RuB (space group P-6m2), -1.6% uniaxial strain along [11-20] / OFR2 / volume: 9.9 Å³ per atom
RuNi3Co2 (space group P3m1) / GGA-PBEsol / density of states within about 0.2 eV of the Fermi level: 1.467 states/eV per atom / spin polarisation near the Fermi level: -46.56 % / largest spin moment on one atom: 1.657 μB / magnetocrystalline anisotropy (positive for an easy axis): 0.002 meV/atom / magnetocrystalline anisotropy per volume (positive for an easy axis): 0.032 MJ/m³ / orbital moment of the most magnetic element: 0.072 μB
Ni3PtFe3Mn (space group #8), under +2.4% shear between [010] and [001] / r²SCAN (remark: not the ground state; doubtful) / energy relative to the unstrained cell: 1.661 meV/atom / shear stress: 1.797 GPa
RuIrNi3Al5 (space group P4mm) / PET-OMat-S (machine-learned potential) / energy of formation: -0.73 eV per atom
TaPb2O4 (space group #139) / HSE06 (remark: doubtful: the cell is unstable against strain in DFT) / elastic constant C11: 281.8 GPa / elastic constant C12: 86.80 GPa / elastic constant C13: 86.77 GPa / elastic constant C33: 167.1 GPa / elastic constant C44: -88.33 GPa
Tl3SeO3F3 (space group #160) / SevenNet-0 (machine-learned potential) / lowest optical phonon at the zone centre (negative if imaginary): -65.85 cm⁻¹
UNi4In (space group F-43m) / LDA / net moment: 0.00 μB per atom
PtBa4 (space group #221), +1.5% (001) biaxial strain / r²SCAN / volume: 52.9 Å³ per atom
Co2IrNi3Ga2 (space group P-4m2), +1.5% biaxial strain in the (001) plane / CHGNet 0.3.0 (machine-learned potential) (remark: doubtful: it relaxed to a cell whose proportions differ from the given one's by over 8%) / energy relative to the unstrained cell: 1.421 meV/atom / mean in-plane stress, positive in tension: 1.221 GPa
Ca2CrTaO6 (space group C2/m) / r²SCAN (remark: doubtful) / hole mass (harmonic mean over directions): 5.673 m_e
NiIrFeTa (space group #47) / PET-OMat-S (machine-learned potential) / volume: 13.5 Å³ per atom
CuRhTi6 (space group #65) / vdW-DF3-opt2 / computed band gap: 0.00 eV
TiCaN2O8 (space group #12) / sX-LDA / computed smallest direct gap: 3.348 eV
TiOF (space group #92), fixed VOF cell / LDA / largest spin moment on one atom: 1.051 μB
ZnHg2Te3 (space group #71), fixed Cd2ZnTe3 cell / r²SCAN+rVV10 / density of states within about 0.2 eV of the Fermi level: 0.513 states/eV per atom
O2IF (space group Cc) / SevenNet-0+D3(BJ) (machine-learned potential) / volume: 16.3 Å³ per atom
MnMg2CaSe4 (space group #69) / MACE-MPA-0 (machine-learned potential) / energy of formation: -1.19 eV per atom
Pt2MnSb (space group #139) / optB88-vdW / energy of formation: -0.14 eV per atom
In2CdCs4Cl12 (space group #166) / WC (remark: doubtful: it includes the strain energy of another functional's geometry) / energy of formation: -1.58 eV per atom
SiGe (space group P-6m2), -1.5% biaxial strain in the (10-10) plane / GFN1-xTB (tight binding) (remark: without LO-TO splitting) / top optical phonon: 392 cm⁻¹ [measured: Si0.5Ge0.5 (diamond-type random alloy, Fd-3m): highest zone-centre phonon = 490 cm⁻¹ (film, 300 K, Raman scattering)]
Al2ZnMg2 (space group #10) / HSE06 / volume: 18.7 Å³ per atom
GaNiLa2O6 (space group #12), FM spin arrangement / HSE06 / hole mass (harmonic mean over directions): 0.979 m_e / largest spin moment on one atom: 0.932 μB
AgH2OCl (space group #51) / r²SCAN+D4 / mean electron mass: 0.38 electron masses
2H-WSe2, under +1.12% shear between [1-100] and [11-20] / HSE06+BSE / median energy of the optical transitions: 3.912 eV
Ruddlesden-Popper Ba2ZrO4 (space group I4/mmm), +1.5% shear strain between [001] and [100] / HSE06 (remark: doubtful) / hole mass (harmonic mean over directions): 1.480 m_e
Ga2Te5 (space group #36), ε_[100] = -0.8%, uniaxial / N12 / computed band gap: 0.89 eV [measured: Ga2Te5 (I4/m): smallest direct gap = 1.36 eV (film, optical absorption corrected for scattering)]
Sc3Y3C2 (space group #5) / r²SCAN / density of states within about 0.2 eV of the Fermi level: 1.080 states/eV per atom
Al3In3S2Te4 (space group #8) / r²SCAN (remark: doubtful: it includes the strain energy of another functional's geometry) / energy of formation: -0.55 eV per atom
Ni7Nb2 (space group #12), under +4.5% shear between [100] and [010] / BEEF-vdW / density of states within about 0.2 eV of the Fermi level: 0.769 states/eV per atom
Nb3Si2 (space group P4/mbm) / TASK / density of states within about 0.2 eV of the Fermi level: 0.561 states/eV per atom
CoNbHfGe2 (space group #12) / r²SCAN / shortest distance from Ge to its first shell of neighbours: 2.285 Å / longest distance from Ge to its first shell of neighbours: 2.871 Å
Al2SrP2 (space group #194) / LDA (remark: doubtful: the gap is so narrow that the bands may be crossed or inverted) / computed smallest direct gap: 1.195 eV